First-principles data

r2SCAN gives Hf<sub>2</sub>Nb<sub>3</sub>MoN<sub>6</sub> (Amm2) a volume per atom of 10.8 Å³/atom.

PET-OMAD-S (machine-learned potential) predicts that TaWAl<sub>6</sub> (Cmmm) has a volume per atom of 15.1 Å³/atom.

PBEsol gives Ga<sub>3</sub>BNP<sub>3</sub> (Cm) a volume per atom of 15.3 Å³/atom.

LDA gives SSb2SeTe (C2/m) a volume per atom of 26.9 Å³/atom.

PBEsol predicts that EuVO<sub>4</sub> (europium(III) vanadate) (I4<sub>1</sub>/a) has a volume per atom of 12.2 Å³/atom.

HSE06 gives Ba<sub>3</sub>OsRu<sub>2</sub>Rh<sub>3</sub>P<sub>6</sub> (F222) a volume per atom of 19.7 Å³/atom.

PBEsol gives Nb<sub>5</sub>WGa<sub>2</sub> (P-4m2) a volume per atom of 16.5 Å³/atom.

SevenNet-l3i5 (machine-learned potential) gives BaAg<sub>2</sub>GeS<sub>4</sub> (I-42m) a volume per atom of 24.5 Å³/atom. In experiments on it, the volume is 23.36 Å³/atom (diffraction).

SOGGA11 predicts that Zr<sub>2</sub>Nb<sub>2</sub>C<sub>3</sub> (C2/m) has a volume per atom of 13.9 Å³/atom.

PET-MAD-S 1.6 (machine-learned potential) gives CsBrF (I4/mmm) a volume per atom of 31.0 Å³/atom.

PBEsol predicts that CdSn<sub>3</sub>Se<sub>4</sub> (P4/mmm) has a volume per atom of 25.4 Å³/atom.

PBEsol predicts that V<sub>3</sub>S<sub>4</sub> (trivanadium tetrasulfide) (C2/m) has a volume per atom of 14.7 Å³/atom. Experiment gives it a volume of 15.62 Å³/atom (diffraction).